According to DFT (r2SCAN), triclinic sodium silver zirconium fluoride (NaAgZr<sub>2</sub>F<sub>11</sub>) (P-1) has an elastic constant (C24) of 6.6 GPa, an elastic constant (C25) of 0.2 GPa, an elastic constant (C26) of 4.6 GPa, an elastic constant (C34) of 29.1 GPa, an elastic constant (C35) of -33.3 GPa and an elastic constant (C36) of -6.0 GPa.

At the DFT (r2SCAN) level, A15 trichromium silicide shows an elastic constant (C11) of 384 GPa, an elastic constant (C12) of 28.0 GPa and an elastic constant (C44) of 149 GPa. As measured, it has a C11 of 416 GPa, a C12 of 98.7 GPa and a C44 of 128.7 GPa (single crystal, ultrasonic wave speeds).

According to DFT (r2SCAN), orthorhombic intermetallic ScMgGaSn (Pmmm) has an elastic constant (C44) of 46.3 GPa, an elastic constant (C55) of 29.6 GPa and an elastic constant (C66) of 31.4 GPa.

At the DFT (r2SCAN) level, tetragonal holmium nickel borocarbide (I4/mmm) shows an elastic constant (C11) of 306 GPa, an elastic constant (C12) of 155 GPa, an elastic constant (C13) of 145 GPa, an elastic constant (C33) of 289 GPa, an elastic constant (C44) of 66.1 GPa and an elastic constant (C66) of 145 GPa. Experiment gives it a C11 of 294.7 GPa (77 K, ultrasonic phase method), a C12 of 165.3 GPa (77 K, ultrasonic phase method), a C33 of 282.9 GPa (77 K, sound velocity), a C44 of 60.2 GPa (77 K, sound velocity) and a C66 of 151.5 GPa (77 K, ultrasonic phase method).

According to r2SCAN+rVV10, monoclinic FeSb<sub>2</sub>Se<sub>4</sub> (C2/m) has an elastic constant (C11) of 59.9 GPa, an elastic constant (C12) of 30.3 GPa, an elastic constant (C13) of 17.2 GPa, an elastic constant (C22) of 88.1 GPa, an elastic constant (C23) of 17.2 GPa and an elastic constant (C33) of 31.0 GPa.

At the DFT (r2SCAN) level, triclinic bismuth copper sulfide (BiCuS) (P1) shows an elastic constant (C24) of -1.7 GPa, an elastic constant (C25) of -2.4 GPa, an elastic constant (C26) of 1.8 GPa, an elastic constant (C34) of 2.5 GPa, an elastic constant (C35) of 0.7 GPa and an elastic constant (C36) of -2.9 GPa.

According to DFT (r2SCAN), monoclinic intermetallic CoNi<sub>2</sub> (Pm) has an elastic constant (C44) of 59.4 GPa, an elastic constant (C55) of 69.1 GPa, an elastic constant (C66) of 90.9 GPa, an elastic constant (C15) of -22.3 GPa, an elastic constant (C25) of 27.6 GPa and an elastic constant (C35) of 1.0 GPa.

According to r2SCAN+U, monoclinic magnesium nickel niobium oxide (Mg<sub>2</sub>NiNb<sub>2</sub>O<sub>8</sub>) (C2/c) has an elastic constant (C11) of 245 GPa, an elastic constant (C12) of 108 GPa, an elastic constant (C13) of 104 GPa, an elastic constant (C22) of 259 GPa, an elastic constant (C23) of 110 GPa and an elastic constant (C33) of 287 GPa.

According to r2SCAN+U, orthorhombic barium strontium iron oxide (BaSr<sub>4</sub>Fe<sub>5</sub>O<sub>15</sub>) (Cmmm) has an elastic constant (C44) of 112 GPa, an elastic constant (C55) of 112 GPa and an elastic constant (C66) of 84.7 GPa.

According to DFT (r2SCAN), orthorhombic silver bismuth ruthenium oxide (AgBi<sub>2</sub>RuO<sub>8</sub>) (Cmmm) has an elastic constant (C44) of 26.1 GPa, an elastic constant (C55) of 55.5 GPa and an elastic constant (C66) of 27.1 GPa.

According to r2SCAN+rVV10, monoclinic NdKSiS<sub>4</sub> (P2<sub>1</sub>) has an elastic constant (C44) of 11.2 GPa, an elastic constant (C55) of 15.7 GPa, an elastic constant (C66) of 16.2 GPa, an elastic constant (C15) of -11.2 GPa, an elastic constant (C25) of 0.7 GPa and an elastic constant (C35) of 0.3 GPa.

According to DFT (r2SCAN), tetragonal calcium tin antimonide (Ca<sub>5</sub>Sn<sub>2</sub>Sb) (I4/mcm) has an elastic constant (C11) of 82.9 GPa, an elastic constant (C12) of 19.0 GPa, an elastic constant (C13) of 22.1 GPa, an elastic constant (C33) of 49.8 GPa, an elastic constant (C44) of 29.2 GPa and an elastic constant (C66) of 34.8 GPa.

According to DFT (r2SCAN), La3Ag2Sn4 (C2/m) has an elastic constant (C44) of 31.3 GPa, an elastic constant (C55) of 24.9 GPa, an elastic constant (C66) of 52.7 GPa, an elastic constant (C15) of -4.5 GPa, an elastic constant (C25) of 5.2 GPa and an elastic constant (C35) of -13.6 GPa.

According to DFT (r2SCAN), CoAu2Sn4 (C2/m) has an elastic constant (C44) of 49.9 GPa, an elastic constant (C55) of 37.7 GPa, an elastic constant (C66) of 34.0 GPa, an elastic constant (C15) of -13.7 GPa, an elastic constant (C25) of 13.6 GPa and an elastic constant (C35) of 15.1 GPa.

According to DFT (r2SCAN), monoclinic intermetallic Mg<sub>8</sub>Ni<sub>2</sub>Rh (C2/m) has an elastic constant (C11) of 114 GPa, an elastic constant (C12) of 43.2 GPa, an elastic constant (C13) of 27.8 GPa, an elastic constant (C22) of 107 GPa, an elastic constant (C23) of 43.7 GPa and an elastic constant (C33) of 144 GPa.

At the DFT (r2SCAN) level, tetragonal intermetallic WZnAl<sub>2</sub> (I4/mmm) shows an elastic constant (C11) of 281 GPa, an elastic constant (C12) of 145 GPa, an elastic constant (C13) of 69.6 GPa, an elastic constant (C33) of 357 GPa, an elastic constant (C44) of 118 GPa and an elastic constant (C66) of 183 GPa.

At the DFT (r2SCAN) level, Mg4Pt2Ga3 (C2/m) shows an elastic constant (C11) of 121 GPa, an elastic constant (C12) of 62.9 GPa, an elastic constant (C13) of 42.0 GPa, an elastic constant (C22) of 177 GPa, an elastic constant (C23) of 58.1 GPa and an elastic constant (C33) of 141 GPa.

At the r2SCAN+U level, monoclinic BaMnPO<sub>4</sub>F<sub>2</sub> (P2<sub>1</sub>/c) shows an elastic constant (C44) of 31.9 GPa, an elastic constant (C55) of 38.1 GPa, an elastic constant (C66) of 44.2 GPa, an elastic constant (C15) of -36.7 GPa, an elastic constant (C25) of -12.2 GPa and an elastic constant (C35) of 4.7 GPa.

At the DFT (r2SCAN) level, triclinic NiLa<sub>3</sub>GeS<sub>7</sub> (P1) shows an elastic constant (C45) of 0.1 GPa, an elastic constant (C46) of 5.1 GPa and an elastic constant (C56) of 0.3 GPa.

According to DFT (r2SCAN), rhombohedral lutetium tungsten oxide (Lu<sub>6</sub>WO<sub>12</sub>) (R-3) has an elastic constant (C15) of 11.6 GPa.

At the DFT (r2SCAN) level, orthorhombic La<sub>3</sub>ON<sub>2</sub> (Immm) shows an elastic constant (C11) of 226 GPa, an elastic constant (C12) of 80.1 GPa, an elastic constant (C13) of 93.2 GPa, an elastic constant (C22) of 238 GPa, an elastic constant (C23) of 78.7 GPa and an elastic constant (C33) of 221 GPa.

At the DFT (r2SCAN) level, orthorhombic intermetallic Y<sub>6</sub>Ir<sub>5</sub> (Immm) shows an elastic constant (C44) of 39.4 GPa, an elastic constant (C55) of 57.4 GPa and an elastic constant (C66) of 40.9 GPa.

According to DFT (r2SCAN), W3Si4 (I4/mmm) has an elastic constant (C11) of 415 GPa, an elastic constant (C12) of 159 GPa, an elastic constant (C13) of 144 GPa, an elastic constant (C33) of 509 GPa, an elastic constant (C44) of 229 GPa and an elastic constant (C66) of 237 GPa.

According to r2SCAN+U, orthorhombic calcium magnesium chromium oxide (CaMg<sub>14</sub>CrO<sub>16</sub>) (Pmmm) has an elastic constant (C44) of 137 GPa, an elastic constant (C55) of 130 GPa and an elastic constant (C66) of 141 GPa.